Calculated properties

At the r²SCAN+rVV10 level, Ge3Te4 (space group R-3m) (remark: metallic, and in good metals electrons carry most of the heat) shows a charge-carrier thermal conductivity LσT at 300 K calculated with r²SCAN of 10 W/mK, a ratio of bulk modulus to shear modulus of 5.67, a longitudinal sound velocity of 2.71 km s⁻¹, a transverse sound velocity of 1.02 km s⁻¹, an average speed of sound of 1.16 km s⁻¹, a Debye temperature (Θ_D) of 115 K and a κ_min of 0.29 W/mK.

At the r²SCAN level, tetragonal Ir3Ge (space group I4/mcm, No. 140) (remark: metallic, and in good metals electrons carry most of the heat) shows a carrier thermal conductivity at 300 K according to the Wiedemann–Franz law of 8.4 W/mK, a ratio of bulk modulus to shear modulus of 2.55, a longitudinal sound velocity of 4.94 km s⁻¹, a transverse sound velocity of 2.51 km s⁻¹, an average speed of sound of 2.81 km s⁻¹, a Debye temperature (Θ_D) of 345 K and a κ_min of 0.94 W/mK.

According to r²SCAN, tetragonal YCuZnAl2 (space group I4mm, No. 107) (remark: metallic, and in good metals electrons carry most of the heat) has a carrier thermal conductivity at 300 K according to the Wiedemann–Franz law of 77 W/mK, a ratio of bulk modulus to shear modulus of 1.67, a longitudinal sound velocity of 5.80 km s⁻¹, a transverse sound velocity of 3.34 km s⁻¹, an average speed of sound of 3.71 km s⁻¹, a Debye temperature (Θ_D) of 425 K and a κ_min of 1.0 W/mK.

At the r²SCAN level, fluorite-type CoSi2 (remark: metallic, and in good metals electrons carry most of the heat) shows a carrier thermal conductivity at 300 K according to the Wiedemann–Franz law of 81 W/mK, a ratio of bulk modulus to shear modulus of 2.49, a longitudinal sound velocity of 7.73 km s⁻¹, a transverse sound velocity of 3.95 km s⁻¹, an average speed of sound of 4.43 km s⁻¹, a Debye temperature (Θ_D) of 568 K and a κ_min of 1.6 W/mK. In experiments on it, the Debye temperature is 520 K (calorimetric, low-temperature specific heat).

According to r²SCAN, orthorhombic LaIrPt (space group Imma, No. 74) (remark: metallic, and in good metals electrons carry most of the heat) has a carrier thermal conductivity at 300 K according to the Wiedemann–Franz law of 17 W/mK, a ratio of bulk modulus to shear modulus of 3.14, a longitudinal sound velocity of 3.79 km s⁻¹, a transverse sound velocity of 1.79 km s⁻¹, an average speed of sound of 2.02 km s⁻¹, a Debye temperature (Θ_D) of 212 K and a κ_min of 0.51 W/mK.

According to r²SCAN, tetragonal YTaGe (space group P4/nmm, No. 129) (remark: metallic, and in good metals electrons carry most of the heat) has a carrier thermal conductivity at 300 K according to the Wiedemann–Franz law of 11 W/mK, a ratio of bulk modulus to shear modulus of 1.80, a longitudinal sound velocity of 4.66 km s⁻¹, a transverse sound velocity of 2.63 km s⁻¹, an average speed of sound of 2.93 km s⁻¹, a Debye temperature (Θ_D) of 315 K and a κ_min of 0.72 W/mK.

At the r²SCAN level, tetragonal RhIr2 (space group I4/mmm, No. 139) (remark: metallic, and in good metals electrons carry most of the heat) shows a carrier thermal conductivity at 300 K according to the Wiedemann–Franz law of 130 W/mK, a ratio of bulk modulus to shear modulus of 1.62, a longitudinal sound velocity of 5.73 km s⁻¹, a transverse sound velocity of 3.33 km s⁻¹, an average speed of sound of 3.70 km s⁻¹, a Debye temperature (Θ_D) of 457 K and a κ_min of 1.2 W/mK.

According to r²SCAN, tetragonal Mg4RhCu3 (space group P4/mmm, No. 123) (remark: metallic, and in good metals electrons carry most of the heat) has a carrier thermal conductivity at 300 K according to the Wiedemann–Franz law of 91 W/mK, a ratio of bulk modulus to shear modulus of 2.59, a longitudinal sound velocity of 4.96 km s⁻¹, a transverse sound velocity of 2.50 km s⁻¹, an average speed of sound of 2.81 km s⁻¹, a Debye temperature (Θ_D) of 339 K and a κ_min of 0.91 W/mK.

At the r²SCAN+rVV10 level, tetragonal BaRu2Sb2 (space group I4/mmm, No. 139) (remark: metallic, and in good metals electrons carry most of the heat) shows a charge-carrier thermal conductivity LσT at 300 K calculated with r²SCAN of 22 W/mK, a ratio of bulk modulus to shear modulus of 1.74, a longitudinal sound velocity of 3.83 km s⁻¹, a transverse sound velocity of 2.19 km s⁻¹, an average speed of sound of 2.43 km s⁻¹, a Debye temperature (Θ_D) of 251 K and a κ_min of 0.55 W/mK.

At the r²SCAN level, monoclinic Ti8C4Bi (space group C2/m, No. 12) (remark: metallic, and in good metals electrons carry most of the heat) shows a carrier thermal conductivity at 300 K according to the Wiedemann–Franz law of 14 W/mK, a ratio of bulk modulus to shear modulus of 1.93, a longitudinal sound velocity of 6.59 km s⁻¹, a transverse sound velocity of 3.65 km s⁻¹, an average speed of sound of 4.06 km s⁻¹, a Debye temperature (Θ_D) of 503 K and a κ_min of 1.3 W/mK.

According to r²SCAN, L12 YPd3 (space group Pm-3m) (remark: metallic, and in good metals electrons carry most of the heat) has a carrier thermal conductivity at 300 K according to the Wiedemann–Franz law of 110 W/mK, a ratio of bulk modulus to shear modulus of 2.36, a longitudinal sound velocity of 4.67 km s⁻¹, a transverse sound velocity of 2.43 km s⁻¹, an average speed of sound of 2.72 km s⁻¹, a Debye temperature (Θ_D) of 314 K and a κ_min of 0.80 W/mK. Experiment gives YPd3 (Pm-3m) a Debye temperature of 312 K (polycrystal, calorimetric, low-temperature specific heat).

According to r²SCAN, tetragonal HfMn2Al5 (space group I4/mmm, No. 139) (remark: metallic, and in good metals electrons carry most of the heat) has an electronic contribution to the thermal conductivity (WF law, PBEsol, 300 K) of 32 W/mK, a ratio of bulk modulus to shear modulus of 1.12, a longitudinal sound velocity of 6.27 km s⁻¹, a transverse sound velocity of 4.01 km s⁻¹, an average speed of sound of 4.41 km s⁻¹, a Debye temperature (Θ_D) of 530 K and a κ_min of 1.3 W/mK.

According to r²SCAN, Mg2Si (space group P-62m) (remark: metallic, and in good metals electrons carry most of the heat) has a carrier thermal conductivity at 300 K according to the Wiedemann–Franz law of 17 W/mK, a ratio of bulk modulus to shear modulus of 1.63, a longitudinal sound velocity of 7.15 km s⁻¹, a transverse sound velocity of 4.16 km s⁻¹, an average speed of sound of 4.61 km s⁻¹, a Debye temperature (Θ_D) of 510 K and a κ_min of 1.2 W/mK. Measurements on Mg2Si (Fm-3m) find a mean speed of sound of 5.35 km/s (resonant ultrasound) and a Debye temperature of 578 K (from elastic constants, from measured elastic constants).

According to r²SCAN, tetragonal TiNi6In (space group P4/mmm, No. 123) (remark: metallic, and in good metals electrons carry most of the heat) has a carrier thermal conductivity at 300 K according to the Wiedemann–Franz law of 41 W/mK, a ratio of bulk modulus to shear modulus of 2.25, a longitudinal sound velocity of 5.86 km s⁻¹, a transverse sound velocity of 3.10 km s⁻¹, an average speed of sound of 3.46 km s⁻¹, a Debye temperature (Θ_D) of 451 K and a κ_min of 1.3 W/mK.

According to r²SCAN, CrB-type MnB (remark: metallic, and in good metals electrons carry most of the heat) has an electronic contribution to the thermal conductivity (WF law, PBEsol, 300 K) of 39 W/mK, a ratio of bulk modulus to shear modulus of 1.29, a longitudinal sound velocity of 8.88 km s⁻¹, a transverse sound velocity of 5.49 km s⁻¹, an average speed of sound of 6.05 km s⁻¹, a Debye temperature (Θ_D) of 889 K and a κ_min of 2.7 W/mK. When MnB (Pnma) is measured, the Debye temperature is 356 K (calorimetric, low-temperature specific heat).

According to r²SCAN, hexagonal Ba5Ga5Sn (space group P-6m2, No. 187) (remark: metallic, and in good metals electrons carry most of the heat) has an electronic contribution to the thermal conductivity (WF law, PBEsol with SOC, 300 K) of 7.8 W/mK, a ratio of bulk modulus to shear modulus of 1.59, a longitudinal sound velocity of 3.20 km s⁻¹, a transverse sound velocity of 1.87 km s⁻¹, an average speed of sound of 2.08 km s⁻¹, a Debye temperature (Θ_D) of 196 K and a κ_min of 0.39 W/mK.